DFT results

crystal; space group; system; theory; remark; result; expt.
trigonal BeZnS2; P3m1, trigonal; +3% [0001] uniaxial strain; LDA (VWN); -; computed bandgap energy 2.7 eV; -
hexagonal LaAuGe; P63mc, hexagonal; -; PBEsol; -; average volume per atom 23 Å³ per atom; volume 23.45 Å³/atom (diffraction)
rock-salt PbTe; Fm-3m; +0.5% biaxial strain in the (001) plane; PBEsol; doubtful; "mean clamped-ion dielectric constant 29.82; directionally averaged long-wavelength refractive index 5.460"; "PbTe (Fm-3m): electronic permittivity 34.2 (5.6e+16 carriers per cm³, 300 K, p-type); unstrained PbTe (Fm-3m): refractive index 5.5 (infrared, over 3.5-40 um)"
tetragonal ordered AlP0.5As0.5; P-4m2, tetragonal; -; PBEsol; -; "Voigt–Reuss–Hill shear modulus 42.70 GPa; Hill-averaged Young's modulus 108.6 GPa; elastic modulus C11 144.9 GPa; elastic modulus C12 33.53 GPa; elastic modulus C13 59.99 GPa"; -
cubic TiVRu2; Fm-3m, cubic; -; PBEsol; -; "transverse acoustic velocity vT in polycrystalline form 3.398 km/s; Debye temperature ΘD from the average sound velocity 474.6 K"; -
tetragonal Rb; I4/mmm, tetragonal; -; PW91; doubtful: it includes the strain energy of another functional's geometry; ΔE vs. BCC 0.07 meV/atom; -
trigonal GaAl2P2Sb; P3m1, trigonal; -; GW (G0W0@PBE); -; computed Eg^dir 1.097 eV; -
tetragonal SiTiN2; P4/nmm, tetragonal; -; PW91; doubtful: it includes the strain energy of another functional's geometry; formation energy from the elements -0.8 eV/atom; -
rock-salt CsF; Fm-3m; -; LDA; -; average electron effective mass 0.57 m₀; -
α-quartz SiO2; P3121; -1.5% biaxial strain in the (0001) plane; PBEsol; -; average volume per atom 13 Å³ per atom; unstrained SiO2 (P3221): volume 12.54 Å³/atom (diffraction)
Mo3Ag; Pm-3m; -; PET-OMAD-S (machine-learned potential); -; "Voigt–Reuss–Hill shear modulus 80.23 GPa; Hill-averaged Young's modulus 215.7 GPa; elastic modulus C11 283.0 GPa; elastic modulus C12 205.1 GPa; elastic modulus C44 129.6 GPa; Poisson's ratio νH in the Hill approximation 0.344"; -
rock salt NaF; -; -1% [110] uniaxial strain; r2SCAN+D4; -; "hole eff. mass (directional harmonic avg.) 2.396 m₀; ΔE vs. the undeformed cell 0.407 meV/atom; uniaxial stress (+ tensile, − compressive) -0.950 GPa"; -
tetragonal MoP; I41md, tetragonal; -; PBEsol; -; "density of states within about 0.2 eV of the Fermi energy 0.593 states/eV per atom; mean Fermi velocity ⟨vF⟩ 4.082 10⁵ m/s; Voigt–Reuss–Hill shear modulus 121.0 GPa; Hill-averaged Young's modulus 310.8 GPa; elastic modulus C11 407.1 GPa; elastic modulus C12 179.4 GPa"; -
antifluorite K2PtCl6; Fm-3m; -; PET-OMat-S (machine-learned potential); -; average volume per atom 28 Å³ per atom; volume 25.28 Å³/atom (120 K, diffraction)
rhombohedral Y2C; R-3m, rhombohedral; -; PBEsol; -; "lowest zone-center optical phonon frequency (negative if imaginary) 134.9 1/cm; phonon resistivity ρph perpendicular to c at T = 300 K 39.25 μΩ-cm; phonon contribution to the c-axis resistivity at 300 K 104.8 μΩ-cm; electron-phonon interaction constant lambda 0.285; electronic mean free path at T = 300 K 4.110 nm"; resistivity 217 μΩ cm (polycrystal, 300 K)
rock-salt TiC; Fm-3m; -; r2SCAN; -; average volume per atom 10 Å³ per atom; volume 10.13 Å³/atom (diffraction)
trigonal Ge2O; P-3m1, trigonal; -; PBE; -; "density of states within about 0.2 eV of the Fermi energy 0.358 states/eV per atom; mean Fermi velocity ⟨vF⟩ 9.753 10⁵ m/s"; -
ε-Ti2N; -; (001) biaxial strain, ε = +2.4%; PBEsol; -; "phonon resistivity ρph perpendicular to c at T = 300 K 41.76 μΩ-cm; phonon contribution to the c-axis resistivity at 300 K 14.76 μΩ-cm; electron-phonon interaction constant lambda 0.357; electronic mean free path at T = 300 K 5.372 nm"; -
cubic LiH; Fm-3m, cubic; -; PBE; -; "Poisson's ratio νH in the Hill approximation 0.077; polycrystalline longitudinal elastic wave velocity vl 10.65 km/s; transverse acoustic velocity vT in polycrystalline form 7.212 km/s; Debye temperature ΘD from the average sound velocity 1169 K"; Poisson's ratio 0.106 (isotropic average of measured elastic constants), longitudinal speed of sound 10.67 km/s (polycrystal, 298 K, 6Li isotope, ultrasound), transverse speed of sound 7.18 km/s (polycrystal, 298 K, 6Li isotope, ultrasound), Debye temperature 1135 K (from elastic constants, from ultrasonic elastic constants)
A15 V3Sb; -; -; MS2; -; computed bandgap energy 0.0 eV; band gap 0 eV (A15, a metal, no gap)
CrB-type CaSi; Cmcm, orthorhombic; under an applied pressure of 8 GPa; PBEsol; -; "density of states within about 0.2 eV of the Fermi energy 0.453 states/eV per atom; Drude plasma energy ħω_p averaged over directions 3.150 eV; orientationally averaged ρλ figure of merit 21.82 10⁻¹⁶ Ω m²"; -
antifluorite K2S; -; -; HSE06; -; computed bandgap energy 3.3 eV; -
ZnPt; P-6m2; on the lattice of LiPt; r2SCAN; -; "lowest zone-center optical phonon frequency (negative if imaginary) 118.8 1/cm; phonon resistivity ρph perpendicular to c at T = 300 K 6.309 μΩ-cm; phonon contribution to the c-axis resistivity at 300 K 4.066 μΩ-cm; electronic mean free path at T = 300 K 15.10 nm"; -
tetragonal LaC2; I4/mmm; -; PBEsol; without LO-TO splitting; highest-frequency Γ mode without LO–TO splitting 1650 1/cm; -
rhombohedral KO3Nb; R3m; -; PET-OMAD-S (machine-learned potential); -; "Voigt–Reuss–Hill shear modulus 44.07 GPa; Hill-averaged Young's modulus 118.1 GPa; elastic modulus C11 221.8 GPa; elastic modulus C12 89.37 GPa; elastic modulus C13 65.52 GPa; elastic modulus C33 222.8 GPa"; -
Hf2Ge; I4/mcm; +1.5% biaxial strain in the (001) plane, other dimensions held; PBEsol; -; ρ(300 K) 26 μΩ-cm; unstrained Hf2Ge (I4/mcm): resistivity 40 μΩ cm (polycrystal, 293 K, four-probe)
cubic Ti3SiRu4; Im-3m, cubic; -; PBEsol; -; bulk modulus 249 GPa; -
wurtzite BN; -; -; LDA; -; average electron effective mass 0.41 m₀; -
rhombohedral ZnGeN2; R-3m, rhombohedral; (0001) biaxial strain, ε = +1%; MACE-MPA-0 (machine-learned potential); -; "ΔE vs. the undeformed cell 2.799 meV/atom; average in-plane stress (tensile positive) 4.393 GPa"; -
cubic AuAgLi2; Fm-3m, cubic; in the AuAgZn2 lattice; PBEsol; -; "density of states within about 0.2 eV of the Fermi energy 0.267 states/eV per atom; mean Fermi velocity ⟨vF⟩ 9.695 10⁵ m/s; Voigt–Reuss–Hill shear modulus 11.89 GPa; Hill-averaged Young's modulus 32.97 GPa; elastic modulus C11 49.04 GPa; elastic modulus C12 48.11 GPa"; -
tetragonal KLiSe; P4/nmm, tetragonal; in the KLiTe lattice; PBEsol; -; computed bandgap energy 1.9 eV; -
tetragonal RuAlN2; P-4m2, tetragonal; -; PBEsol; -; "polycrystalline longitudinal elastic wave velocity vl 7.339 km/s; transverse acoustic velocity vT in polycrystalline form 3.458 km/s; Debye temperature ΘD from the average sound velocity 524.4 K"; -